First-principles data

In experiments on CaO (Fm-3m), the smallest direct gap is 6.88 eV (NaCl structure, 2 K, at X). Calculations on rock-salt CaO (space group Fm$\bar{3}$m, No. 225) with HSE06@PBE yield a calculated direct band gap of 5.993 eV. Calculations on W2S3Se (space group Cm) with GLLB-SC yield a calculated E$_{gap}$ of 1.37 eV. With DFT (PBE), we obtain for N4 Si1 Sn1 Zn2 (space group Pc, No. 7) a crystallographic density D$_{x}$ of 5.697 g cm⁻³, an average distance from each atom to its closest neighbor of 1.902 Å, a cell parameter a of 5.309 Å, a b of 6.594 Å, a c lattice constant of 5.554 Å and an angle β between the conventional lattice vectors a and c of 90.13 °. Calculations on Cd1 F1 Sb1 Sr1 (space group P4/nmm, No. 129) with RPBE yield a polycrystalline shear modulus in the Voigt-Reuss-Hill approximation of 17.83 GPa, an E$_{Hill}$ of 46.43 GPa, an elastic modulus C$_{11}$ of 83.73 GPa, an elastic modulus C$_{12}$ of 21.20 GPa and an elastic modulus C$_{13}$ of 25.86 GPa. Calculations on a (100)-oriented surface of Ba1 Bi1 Cl1 O2 (space group Cmcm, No. 63) (film thickness 5.8 Å) with DFT (PBE) (remark: doubtful: it includes the strain energy of another functional's geometry) yield a surface energy γ of 0.70 J/m². Calculations on PtGe2 (space group Pnnm) with DFT (r2SCAN) (remark: doubtful: it includes the strain energy of another functional's geometry) yield a ΔH$_{f}$ of -0.33 eV/atom. With rev-vdW-DF2, we obtain for neutral N$_{i}$ in 2H-NbS$_{2}$ (space group P6$_{3}$/mmc, No. 194) (24 atoms per supercell) a maximum host-atom displacement Δr$_{max}$ of 0.750 Å. Calculations on C2 Mn1 V1 (space group P$\bar{6}$m2, No. 187) with PET-OMat-S (machine-learned potential) yield a cell volume per atom of 8.5 Å3/atom. Calculations on a 2D slab of S1 Se1 Sn2 (space group Amm2, No. 38) (number of layers: 1) with DFT-LDA yield an energy of cleavage of 0.56 J/m². Calculations on Te$_{Sb}$ in Co1 Sb1 Ti1 (space group R3m, No. 160) (1 in every 8, with -2% equibiaxial strain parallel to (111) in the ordered crystal's frame) with DFT-LDA yield a calculated maximum gap around the Fermi energy of 1.056 eV and a calculated occupied-unoccupied gap of 0.000 eV. Calculations on the (11-20) surface of AgBiS2 (space group R-3m) (8.3 Å film) with DFT (PBE) yield an EA of 3.41 eV. With DFT (PBEsol), we obtain for Co2 Nb1 Ni1 (space group P4/mmm, No. 123) a DOS within ~0.4 eV of E$_{F}$ of 0.722 states/eV per atom, a largest local spin magnetic moment μ$_{spin}$ of 0.421 μB, a polycrystalline shear modulus in the Voigt-Reuss-Hill approximation of 130.7 GPa, an E$_{Hill}$ of 333.7 GPa, an elastic modulus C$_{11}$ of 382.8 GPa and an elastic modulus C$_{12}$ of 170.5 GPa. Calculations on the (11-20) surface of In2AlSb3 (space group P3m1) (9.1 Å film) with DFT-LDA yield an EA of 3.97 eV. With PET-MAD-S 1.6+D3(BJ) (machine-learned potential), we obtain for Cu2 S2 Se2 W1 (space group Fmm2, No. 42) a cell volume per atom of 22.2 Å3/atom. Calculations on a (11$\bar{2}$0)-oriented surface of C1 Ge1 Si2 (space group P3m1, No. 156) (film thickness 8.7 Å) with DFT (PBE) (remark: doubtful: the gap is so narrow that the bands may be crossed or inverted) yield a calculated E$_{gap}$ of 0.14 eV. Calculations on a (110)-oriented surface of Al2 Mn1 Ni1 (space group P4/mmm, No. 123) (film thickness 9.9 Å) with DFT (r2SCAN) yield a magnetization M of 0.78 Bohr magnetons per atom. Calculations on neutral As$_{Ni}$ in As1 Ni1 Rh1 (space group P4/nmm, No. 129) (24-atom cell, μ$_{i}$ = μ$_{i}$(pure element)) with PET-OMat-S (machine-learned potential) yield an energy of formation of 3.25 eV. With DFT (PBEsol), we obtain for Co3 Pd1 Si4 (space group R3, No. 146) a cell volume per atom of 11.4 Å3/atom. As measured, Ga0.25Al0.75As (alloy, F-43m) has a band gap of 2.0 eV (300 K, indirect, Schottky barrier photoresponse). Calculations on Al3 As4 Ga1 (space group P$\bar{4}$3m, No. 215) with HSE06@PBE yield a calculated maximum gap around the Fermi energy of 1.815 eV and a calculated occupied-unoccupied gap of 1.815 eV. Calculations on Cs1 F6 K1 Pd1 (space group F$\bar{4}$3m, No. 216) with DFT-LDA (remark: doubtful) yield an orientationally averaged effective hole mass (harmonic average) of 9.129 m_e. Calculations on C4 Ge1 Si4 Sn7 (space group Cm, No. 8) with PET-OMat-S (machine-learned potential) yield a cell volume per atom of 19.0 Å3/atom. Calculations on F$_{O}$ (site 1 of 8) in O2 Si1 (space group P1, No. 1) (1 out of 16) with DFT (PBE) yield a mean dopant–neighbour distance over the 2 closest atoms of 2.102 Å and a volume change per atom of -0.087 %. Calculations on neutral Vac$_{Ge}$ (site 2 of 2) in Ge3 O8 Si1 (space group C2, No. 5) (24 atoms per supercell) with HSE06@PBE yield a calculated maximum gap around the Fermi energy of 4.923 eV and a calculated occupied-unoccupied gap of 4.923 eV. Calculations on Pb6 S1 Se3 Te2 (space group Cm, No. 8) with DFT (PBE) yield an orientationally averaged effective hole mass (harmonic average) of 0.396 m_e, an energy relative to the composition-weighted average of Pb$_{2}$SSe and Pb$_{2}$TeSe in their Cm forms of 8.709 meV atom⁻¹, a polycrystalline shear modulus in the Voigt-Reuss-Hill approximation of 13.35 GPa, an E$_{Hill}$ of 33.96 GPa, a highest zone-center phonon frequency of the computed cell of 187.3 cm⁻¹ and a Hill-averaged Poisson ratio of 0.272. Measurements on Ge (Fd-3m) find a longitudinal speed of sound of 5.41 km/s, a transverse speed of sound of 3.1 km/s (293 K) and a Debye temperature of 360 K (diamond type). With PET-MAD-S 1.6 (machine-learned potential), we obtain for diamond-cubic Ge (space group Fd-3m) a longitudinal sound speed in the polycrystalline material of 4.537 km/s, a transverse sound velocity v$_{t}$ of the polycrystalline aggregate of 2.618 km/s and an elastic Debye temperature θ$_{D}$ of 304.3 K. Calculations on Ga$_{Sn}$ in Ge9 Si2 Sn1 (space group P3m1, No. 156) (1 out of 4) with DFT (PBEsol) yield a ΔE$_{sub}$ of -0.34 eV. Calculations on a (11$\bar{2}$0)-oriented surface of Co1 Cu1 Ni1 (space group P3m1, No. 156) (film thickness 6.2 Å) with DFT (PBE) yield a work function φ of 4.47 eV. With DFT (PBEsol), we obtain for YScO3 (space group P21/m) a cell volume per atom of 12.6 Å3/atom. Calculations on neutral Pb$_{i}$ in rock-salt PbSe (space group Fm$\bar{3}$m, No. 225) (32 atoms per supercell) with DFT (PBEsol) (remark: doubtful) yield a total magnetic moment per cell of 0.438 μB and a largest local spin magnetic moment μ$_{spin}$ of 0.021 μB. With DFT-LDA, we obtain for a (110)-oriented surface of CsCl-type RuAl (film thickness 4.2 Å) a DOS within ~0.2 eV of E$_{F}$ of 1.585 states/eV per atom. With PBE0@PBE, we obtain for a (100)-oriented surface of Al1 As2 Ga1 (space group C2, No. 5) (film thickness 14.2 Å) a valence band maximum below the vacuum level of 5.87 eV. In the lab, AuSn4 (Aea2) shows a formation enthalpy of -39.5 kJ/mol (by solution calorimetry). With DFT (PBE), we obtain for eta-AuSn$_{4}$ (space group Ccce, No. 68) (remark: doubtful: it includes the strain energy of another functional's geometry) a ΔH$_{f}$ of 0.01 eV/atom.